Calculated properties

| Compound | Space group | System | Theory | Atomic volume [Å³ per atom] | experiment |
|---|---|---|---|---|---|
| stannite Cu2BeSnSe4 | I-42m | - | r2SCAN+rVV10 | 21 | - |
| polydymite (trinickel tetrasulfide) | - | - | DFT-r2SCAN | 15 | volume 16.05 Å³/atom (diffraction) |
| NbCuSi | Pnma | - | DFT-r2SCAN | 14 | - |
| RuNb₂B₂ | P4/mnc, #128 | - | DFT-PBEsol | 12 | - |
| AgGe7Te16 | I-4 | - | r2SCAN+rVV10 | 32 | - |
| SnCoAs | Pmn2₁, #31 | - | r2SCAN+rVV10 | 17 | - |
| Nb5AlSn2 | I4/mcm | - | DFT-r2SCAN | 18 | - |
| Al₂ZnW | I4/mmm, #139 | - | DFT-r2SCAN | 15 | - |
| BeZn₂O₃ | Cc, #9 | - | r2SCAN+rVV10 | 10 | - |
| Ta7Nb8IrC16 | P-1 | - | DFT-r2SCAN | 11 | - |
| yttrium cyanamide | R3̄c, #167 | - | DFT-HSE06 | 16 | - |
| MgGa3As3Te | R3m | - | r2SCAN+rVV10 | 25 | - |
| L12 trinickel aluminide | - | - | r2SCAN+rVV10 | 11 | - |
| Ga₂Zn₃Cu₄ | R3̄m, #166 | - | DFT-r2SCAN | 14 | - |
| CoNd₂BaO₅ | Immm, #71 | - | DFT-HSE06 | 15 | volume 14.87 Å³/atom (diffraction) |
| Cu₄Pt₅ | I4/mmm, #139 | - | DFT-r2SCAN | 14 | - |
| Ba15MgTe8O40 | P1 | - | r2SCANh | 16 | - |
| Al₈Sb₇N | F4̄3m, #216 | - | r2SCAN+rVV10 | 26 | - |
| Li5Sr3Cd2 | P4/mbm | - | r2SCAN+rVV10 | 30 | - |
| CrB-type GaLa | - | nonmagnetic calculation | DFT-r2SCAN | 28 | - |
| SnGe₂O₆ | C2/c, #15 | - | DFT-r2SCAN | 13 | - |
| Zr7Pd16Ga8Pb | Fm-3m | - | DFT-r2SCAN | 17 | - |
| Bi₅O₄F₇ | Aea2, #41 | - | DFT-r2SCAN | 15 | - |
| MnMgB₂O₅ | P1̄, #2 | - | DFT-r2SCAN | 10 | - |
| Al₇Ga₈ScAg₁₆Se₃₂ | I4̄, #82 | - | HSEsol | 24 | - |
| ZnErCsO₃ | Cmcm, #63 | - | DFT-r2SCAN | 18 | - |
| Zn₂SrP₂ | P3̄m1, #164 | - | DFT-r2SCAN | 20 | - |
| GaPd₃Li₄ | R3m, #160 | - | DFT-r2SCAN | 14 | - |
| Sn₄Zr₂Er₃ | P2₁/c, #14 | nonmagnetic calculation | DFT-r2SCAN | 25 | - |
| LiHgAsO4 | I-4 | - | optB86b-vdW | 15 | - |
| scandium orthotantalate | Cmc2₁, #36 | - | DFT-r2SCAN | 13 | - |
| paralstonite barium calcium carbonate | - | - | r2SCAN+rVV10 | 13 | volume 13.41 Å³/atom (diffraction) |